Ag2TeO3 (P21/c): theory against experiment

### Volume
| source | value | notes |
|---|---|---|
| r2SCAN | 15.29 Å³/atom | calculated |
| PBEsol | 14.6 Å³/atom | calculated |
| HSEsol | 14.96 Å³/atom | calculated |
| r2SCAN+rVV10 | 14.69 Å³/atom | calculated |
| HSE06+D3 | 14.6 Å³/atom | calculated |
| r2SCANh | 15.31 Å³/atom | calculated |
| MACE-MPA-0+D3(BJ) (machine-learned potential) | 15.02 Å³/atom | calculated |
| HSE06 | 16.11 Å³/atom | calculated |
| expt. | 15.13 Å³/atom | diffraction |